cubic YAlF6 [Fm-3m], +3% equibiaxial strain in (001), other strain components zero; r²SCAN; total (electronic + ionic) dielectric constant: 6
cubic aluminum nitride (AlN) [Fm-3m]; PET-OMat-S+D3(BJ) (machine-learned potential); average κ_L at 300 K: 71.33 W/(m K); directionally averaged lattice thermal conductivity at 300 K without isotope scattering: 71.39 W/(m K) [experiment: AlN (P63mc): thermal conductivity = 285 W/(m K) (295 K)]
HfTiO4 [I41md]; GGA-PBEsol; lowest optical phonon frequency at Γ (imaginary shown as negative): 63.79 cm-1; ε_∞ (isotropic average): 6.193; n_avg (long-wavelength limit, mean over directions): 2.489; optical anisotropy Δn (n_e − n_o): 0.172 [experiment: HfTiO4 (orthorhombic, Pbcn): refractive index = 2.2 (film, at 550 nm, annealed, XPS Hf:Ti 0.38:0.62)]
tetragonal MnNbPt2 [P4/mmm]; PET-OMat-S (machine-learned potential); average volume per atom: 15 Å³/atom
tetragonal CdSn3 [I4/mmm]; rev-vdW-DF2; average volume per atom: 27 Å³/atom
orthorhombic CdSnSTe [Pmm2]; PET-OMAD-S (machine-learned potential) (remark: without LO-TO splitting); maximum zone-center phonon frequency (no LO-TO splitting): 238 cm-1
LiThNS [R-3m]; GGA-PBEsol; formation energy per atom: -1.8 eV per atom
orthorhombic osmium tetraphosphide (OsP4) [C2221]; LAK; formation energy per atom: -0.4 eV per atom